Calculated properties

formula	space group	case	functional	result	experiment
tetragonal NaClF2	I-4m2, no. 119	-	GGA-PBE	formation enthalpy -1.58 eV/atom	-
cubic Ti3Tl	Pm-3m, no. 221	no spin	r²SCAN	crystal density 8.00 g cm⁻³; E_coh per atom 4.05 eV/atom; N(EF) 0.97 per eV per atom	-
tetragonal La2CuTiO6	P4/mmm, no. 123	-	r2SCAN+U	formation enthalpy -3.06 eV/atom	-
SrMg2Bi2	P-3m1	-	r²SCAN	crystal density 5.73 g cm⁻³; E_coh per atom 2.72 eV/atom	-
orthorhombic Sr7UGe8	Cmm2, no. 35	-	GGA-PBE	max. atomic moment 2.70 μB; μ0M 0.00 T; abs(P(EF)) 0.0 %; energetic preference for ferromagnetism over the lowest-lying alternative ordering -8 meV per magnetic atom	-
Li2YBO4	I-42m	-	r²SCAN	crystal density 4.18 g cm⁻³; E_compound − E_competing phases 83 meV/atom; E_coh per atom 5.94 eV/atom	-
rhombohedral PbMgTi2O6	R-3, no. 148	-	r2SCAN+rVV10	modulus of elasticity in shear 42 GPa; Young modulus 102 GPa	-
cubic TiO2	I4_132, no. 214	-	GGA-PBE	cell volume per atom 37.6 Å^3/atom	TiO2 (P42/mnm): volume 10.40 Å³/atom (diffraction)
triclinic Y2Cr3O12	P1, no. 1	-	r2SCAN+U	formation enthalpy -2.37 eV/atom	-
monoclinic C5H4OS2	P2_1, no. 4	-	revPBE+D3	formation enthalpy -0.02 eV/atom	-
tetragonal NdPdSb2	P4/nmm, no. 129	-	r2SCAN+rVV10	formation enthalpy -0.94 eV/atom	-
rhombohedral Cr4Mn5Sn2	R-3m, no. 166	-	GGA-PBEsol	total magnetic moment per atom 0.00 μB/atom	-